Computed values

| formula | space group | functional | remark | result | measured |
|---|---|---|---|---|---|
| CuGaTe2 | I4_1/amd | PET-MAD-S 1.6 (machine-learned potential) | - | elastic Debye temperature 238.4 K | CuGaTe2 (I-42d): Debye temperature 229 K (from elastic constants, from speeds of sound) |
| K2Mg2PSb | P3m1 | PW91 | doubtful: it includes the strain energy of another functional's geometry | formation energy -0.44 eV per atom | - |